Calculated properties

FeNiO3 [R-3] / DFT-r2SCAN / V/N: 9.4 Å3/atom
IrRhZnGa [F-43m] / MACE-MPA-0 (machine-learned potential) / V/N: 13.9 Å3/atom
In2YNaBr6 [R3] / SevenNet-0 (machine-learned potential) / V/N: 36.2 Å3/atom
CdZnSSe [Pmc21] / MS0 / V/N: 24.1 Å3/atom
ordered Hg0.375Cd0.625S [R3m] / DFT-r2SCAN / V/N: 25.6 Å3/atom
wurtzite BP, +1.5% biaxial strain in the (11-20) plane / WC / V/N: 12.2 Å3/atom [experiment: unstrained BP (F-43m): volume 11.77 Å³/atom (diffraction)]
AgP2 [P21/c], +2% biaxial strain in the (100) plane / DFT-PBEsol / V/N: 18.7 Å3/atom [experiment: unstrained AgP2 (P21/c): volume 18.76 Å³/atom (diffraction)]
KBiSSe [R3m] / SCAN+rVV10 / V/N: 28.4 Å3/atom
Cu4AuEr [F-43m], -2.4% biaxial strain in the (001) plane / DFT-PBEsol / V/N: 14.0 Å3/atom
RuFeBaO6 [P312] / LAK / V/N: 14.6 Å3/atom
ordered Sn0.5Ge2.5Pb [Cmm2] / HSE03 / V/N: 28.8 Å3/atom
NiPdIn2 [P4/mmm] / DFT (LDA) / V/N: 15.8 Å3/atom
AgPSnS4 [Imma] / DFT (LDA) / V/N: 20.1 Å3/atom
TaKO3 [Pm-3m], +0.5% uniaxial strain along [110] / DFT-r2SCAN / V/N: 12.8 Å3/atom [experiment: unstrained TaKO3 (Pm-3m): volume 12.69 Å³/atom (298 K, diffraction)]
Ag4CaSrS4 [C2/m] / PET-OMAD-S+D3(BJ) (machine-learned potential) / V/N: 19.6 Å3/atom
InMg3Ni2Rh2 [Fmmm] / DFT-r2SCAN / V/N: 14.6 Å3/atom